Simulation summary

- bromargyrite (AgBr), at a pressure of 6 GPa: PET-OMat-S (machine-learned potential) volume 22.2 Å³ per atom; vs lab value: AgBr (Fm-3m) at ambient pressure: volume = 24.07 Å³/atom (diffraction)
- Ge2N2O (space group Cmc21): PBEsol (remark: without LO-TO splitting) highest zone-center phonon 881 cm⁻¹
- berndtite (SnS2) (space group P-3m1), +5.4% [1-100]/[0001] shear strain: vdW-DF-cx (remark: without LO-TO splitting) highest zone-center phonon 330 cm⁻¹; vs lab value: unstrained SnS2 (P-3m1): highest zone-centre phonon = 339 cm⁻¹ (single crystal, room-temperature far-infrared reflectivity)
- ordered Cs0.5Rb0.5Cl (space group P4/mmm): PBEsol static dielectric constant 9.2
- CdZn5SeTe5 (space group P3m1): PBEsol calculated smallest direct gap 0.418 eV
- Cd2BeSSe2 (space group I-4m2): PBE volume 23.9 Å³ per atom
- ordered Sn0.3Ge0.3Si0.4 (space group Imm2): GFN1-xTB (tight binding) (remark: without LO-TO splitting) highest zone-center phonon 399 cm⁻¹
- W4Cr (space group R-3m), -3% biaxial strain in the (11-20) plane: PET-OMat-S (machine-learned potential) volume 14.8 Å³ per atom
- In3GaSe4 (space group P3m1), +1% uniaxial strain along [11-20]: PBE+D3(BJ) calculated band gap 0.25 eV
- ordered Mo0.25W0.75S0.5Se1.5, 2D slab, under an in-plane biaxial strain of +1%: SevenNet-l3i5+D3(BJ) (machine-learned potential) energy relative to the unstrained cell 2.771 meV/atom, mean in-plane stress, positive in tension 1.414 N/m
- PtS, sheet: r2SCAN+rVV10 density of states within about 0.2 eV of the Fermi level 0.510 states/eV per atom
- Sr2RuGeO6 (space group I4/m), using the Sr2RuSnO6 cell parameters: r²SCAN magnetic moment 0.20 μB per atom
- Pd4GeSi3 (space group R3), on the lattice of Ni4GeSi3: PBE mean distance to the nearest neighbour 2.425 Å, mean distance from the Pd site to its 13 nearest neighbours 2.625 Å
- Tl (space group Im-3m): PBEsol density of states within about 0.2 eV of the Fermi level 0.450 states/eV per atom, shear modulus (Hill average) 7.45 GPa, Young's modulus (Hill average) 20.97 GPa, elastic constant C11 41.73 GPa, elastic constant C12 35.36 GPa, elastic constant C44 13.02 GPa; vs lab value: C11 = 43 GPa (at 523 K, by inelastic neutron scattering), C12 = 39 GPa (at 523 K, by inelastic neutron scattering), C44 = 12 GPa (at 523 K, by inelastic neutron scattering); Tl (P63/mmc): shear modulus = 2.67 GPa, Young's modulus = 7.94 GPa (293 K, annealed)
- NaF (space group F-43m): LDA density 2.265 g/cm³, mean distance to the nearest neighbour 2.154 Å, lattice constant a 4.975 Å, shortest distance from Na to another atom 2.154 Å; vs lab value: NaF (villiaumite, Fm-3m): density = 2.8 g/cm³ (from specific gravity)
- PtCo2Ge6 (space group Immm): r²SCAN (remark: doubtful: it includes the strain energy of another functional's geometry) formation energy -0.12 eV per atom
- Sn3S2Se (space group C2/m), ordered, space group Immm: PBEsol volume 24.4 Å³ per atom
- CrFeBAs (space group Pmn2_1): PET-OMat-S (machine-learned potential) shear modulus (Hill average) 48.04 GPa, Young's modulus (Hill average) 130.6 GPa
- Cd7ZnS8 (space group P3m1), +0.8% biaxial strain in the (11-20) plane: PBEsol hole mass (harmonic mean over directions) 0.339 m_e, energy relative to the unstrained cell 0.729 meV/atom, mean in-plane stress, positive in tension 0.707 GPa
- MgPbO2 (space group P4mm): SevenNet-0+D3(BJ) (machine-learned potential) lowest optical phonon at the zone centre (negative if imaginary) 155.3 cm⁻¹
- HfTiN2 (space group P-6m2), on the lattice of HfZrN2: PBE (remark: doubtful) mean Fermi velocity 3.648 10⁵ m/s
- PdRuFe4 (space group Cmme): WC magnetic moment 1.43 μB per atom
- ordered In0.6Ga0.4P (space group R3m): PBEsol hole mass (harmonic mean over directions) 0.152 m_e
- Bi2FeAlO6 (space group R3), +0.8% biaxial strain in the (11-20) plane: PBE magnetic moment 0.50 μB per atom
- KBiTe2 (space group R-3m), +1.6% biaxial strain in the (0001) plane, other dimensions held: r²SCAN lowest optical phonon at the zone centre (negative if imaginary) 52.66 cm⁻¹, mean electronic relative permittivity 10.16, long-wavelength refractive index (mean over directions) 3.188
- HfTaVSi6 (space group P2): PBE+rVV10L density of states within about 0.2 eV of the Fermi level 0.268 states/eV per atom
- InI (space group Cmcm), -0.8% axial strain in the [010] direction: PET-OMat-S+D3(BJ) (machine-learned potential) energy relative to the unstrained cell 0.233 meV/atom, uniaxial stress, positive in tension -0.275 GPa
- HFeSe2 (space group P-1), at a pressure of 6 GPa: MS2 density of states within about 0.4 eV of the Fermi level 0.312 states/eV per atom
- GaTe, 2D slab, under an in-plane biaxial strain of +2.4%: revTPSS (remark: doubtful) electron effective mass 0.28 electron masses
- OsCoNiSi6 (space group Imm2): LDA density of states within about 0.2 eV of the Fermi level 0.358 states/eV per atom
- ordered Cd0.75Zn0.25Te0.5Se0.5 (space group Cmm2), ε_biax = +1% in the (010) plane, all other strains zero: PBEsol hole mass (harmonic mean over directions) 0.096 m_e
- Ca6N2SbAs (space group Fm-3m), (110) plane strained biaxially by -2.4%: PET-OMat-S (machine-learned potential) energy relative to the unstrained cell 12.09 meV/atom, mean in-plane stress, positive in tension -3.745 GPa